Calculated properties

compound  space group  system  experiment  functional  remark  result
FeCr₂O₄  No. 63  neutral V_{Fe} defect, cell size N_atoms = 42  undoped FeCr2O4 (Fddd): band gap = 2.5 eV (single crystal, 10 K, optical conductivity onset from reflectivity)  HSEsol  -  calculated largest spacing between adjacent energy levels near the Fermi level 1.081 eV; calculated HOMO-LUMO energy gap ΔEHL 0.830 eV; total magnetization of the cell 2 μ_B; largest local spin magnetic moment μ_spin 4.123 μ_B
CaPdZn11  P-1  neutral Zn vacancy (site 6 of 7), 26-atom cell, from the pure elements  -  OFR2  doubtful: it includes the strain energy of another functional's geometry  E_form 0.83 eV